First-principles data

HISS gives the (010) surface of Mg2GeSiN4 (space group Pmn21) (11.4 Å film) an ionization potential of 5.6 eV.
MACE-MPA-0 (machine-learned potential) predicts that Li incorporated on the Cd sublattice in NaTlCdTe$_{2}$ (space group C2/m) (sublattice concentration 1/6) has a substitution energy of -0.5 eV.
r²SCAN gives a neutral missing P atom (next to 1 Ag, 2 Hg and 1 P) in Ag$_{5}$Hg$_{4}$P$_{8}$Cl$_{5}$ (space group C2/m) (supercell size: 44 atoms) a mean outward shift of the defect site's first shell of neighbours of -0.089 Å and a largest shift of a host atom of 0.694 Å.
HSE gives La$_{2}$PdCuGe$_{2}$ (space group P$\bar{6}$m2) (remark: doubtful: it includes the strain energy of another functional's geometry) a formation energy of -0.9 eV/atom.
HISS predicts that P substituting for B in RuB2 (space group Pmmn) (1 in 16) has a density of states within about 0.4 eV of the Fermi level of 0.174 states/eV per atom.
mTASK predicts that BeCdSe$_{2}$ (space group Pmn2$_{1}$) (remark: doubtful) has a hole mass (harmonic mean over directions) of 0.751 m_e.
GGA-PBEsol gives the (100) Ni$_{3}$Cu$_{2}$Ga surface (space group Cmmm) (5.5 Å thick film) a work function of 5.0 eV.
HSEsol gives MgSc$_{4}$Ag$_{5}$ (space group P4/mmm) a density of states within about 0.2 eV of the Fermi level of 0.568 states/eV per atom.
GGA-PBEsol predicts that the (0001) Sc$_{3}$Rh$_{2}$ surface (space group P$\bar{3}$m1) (16.6 Å thick film) has a surface energy of 1.0 J/m2.
GGA-PBEsol gives a neutral missing Sn atom in RhPtPdSn (space group Pmmm) (relative to the pure elements, supercell of 32 atoms) a formation energy of 3.9 eV.
r²SCAN gives PdHg (space group P2$_{1}$3) a lattice constant a of 5.253 Å, a density of 14.07 g/cm³, a mean distance to the nearest neighbour of 2.791 Å and a shortest distance between two atoms of 2.791 Å. As measured, PdHg (P213) has a = 5.22 Å (FeSi type (B20)). As measured, PdHg (potarite, tetragonal, P4/mmm) has a density of 15.09 g/cm³ (from X-ray cell).
SCAN gives the (010) CdS surface (space group Pmmn) (19.1 Å thick film) an electron affinity of 4.4 eV. As measured, CdS (P63mc) has an electron affinity of 4.66 eV (photoemission ionisation energy minus band gap).
r²SCAN gives Si substituting for C in Ti2GaC (space group R3m) (1 in 7) a density of states within about 0.4 eV of the Fermi level of 0.406 states/eV per atom.
r²SCAN gives the (001) Ti$_{6}$TaCo$_{5}$ surface (space group Immm) (12.6 Å thick film) (remark: doubtful) a density of states within about 0.2 eV of the Fermi level of 0.756 states/eV per atom, a spin polarisation near the Fermi level of 0.89 % and a largest spin moment on one atom of 1.383 μB.
r²SCAN gives a neutral missing Cu atom (next to 9 Cu and 4 Pt) in PtAgCu$_{3}$ (space group I4mm) (supercell size: 45 atoms) a density of states within about 0.4 eV of the Fermi level of 0.350 states/eV per atom.
HSE gives neutral He in an interstitial position in FeTeSe (space group P2/m) (supercell size: 24 atoms) a computed widest gap near the Fermi level of 0.429 eV and a computed gap between filled and empty levels of 0.429 eV.
HISS gives the (11$\bar{2}$0) ordered InAs$_{0.4}$Sb$_{0.6}$ surface (space group R$\bar{3}$m) (6.1 Å thick film) a work function of 4.4 eV.
B3PW91 gives vanadium incorporated on the Hf sublattice in SrHfO$_{3}$ (space group R$\bar{3}$c) (sublattice concentration 1/6) a computed gap between filled and empty levels of 2.686 eV, a net spin moment of the cell of 1 μB and a largest spin moment on one atom of 0.950 μB.
DD-r2SCANH gives ScAuO3 (space group Cmmm) a computed widest gap near the Fermi level of 2.346 eV and a computed gap between filled and empty levels of 2.346 eV.
HSE gives the (11$\bar{2}$0) CoPdNi$_{2}$ surface (space group R3m) (6.4 Å thick film) a work function of 4.3 eV.
MACE-MPA-0 (machine-learned potential) gives a neutral missing N atom in CaPtN (space group P4$_{2}$/mmc) (relative to the pure elements, supercell of 24 atoms) a formation energy of 1.3 eV.
r2SCAN+rVV10 gives the (110) CaY$_{2}$Se$_{4}$ surface (space group Imma) (11.6 Å thick film) a computed smallest direct gap of 1.953 eV.
HSE12 predicts that the (110) surface of RuPtNi3Al5 (space group P4mm) (8.4 Å film) has a work function of 4.9 eV.
r²SCAN gives Si incorporated on the P sublattice in NaInP (space group C2/m) (sublattice concentration 1/12) a lattice constant a of 10.36 Å, a lattice constant b of 4.153 Å, a lattice constant c of 7.221 Å, a mean distance from the doped site to its 7 nearest neighbours of 2.872 Å and a change in volume per atom of 0.612 %.
GGA-PBEsol gives the (110) surface of Al2Se3 (space group Imm2) (18.1 Å film) a surface energy of 0.4 J/m2.
optB86b-vdW predicts that W (space group Pm$\bar{3}$n) has a density of states within about 0.4 eV of the Fermi level of 0.439 states/eV per atom.
rVV10 predicts that Cu incorporated on the Ni sublattice in CdI2-type NiO$_{2}$ (sublattice concentration 1/9) has a substitution energy of 1.9 eV.
GGA-PBEsol gives vanadium incorporated on the Zn sublattice in ilmenite-type ZnTiO$_{3}$ (space group R$\bar{3}$) (sublattice concentration 1/14) a net spin moment of the cell of 3 μB and a largest spin moment on one atom of 1.822 μB.
r²SCAN predicts that Fe incorporated on the Ni sublattice in MgNiSi (space group Pnma) (sublattice concentration 1/8) has a density of states within about 0.4 eV of the Fermi level of 0.348 states/eV per atom.
HSEsol+SOC predicts that the (100) PbO$_{2}$ surface (space group Pnma) (16.3 Å thick film) has a computed band gap of 0.5 eV. Experiment gives bulk PbO2 (β, P42/mnm) an optical gap of 1.7 eV.
r²SCAN predicts that the (11$\bar{2}$0) CaHSBr surface (space group P6$_{3}$mc) (6.5 Å thick film) has an ionization potential of 6.1 eV.
HSE predicts that SrCrMn2F8 (space group Cmmm) (remark: not the ground state) has an electron effective mass of 0.55 m_e.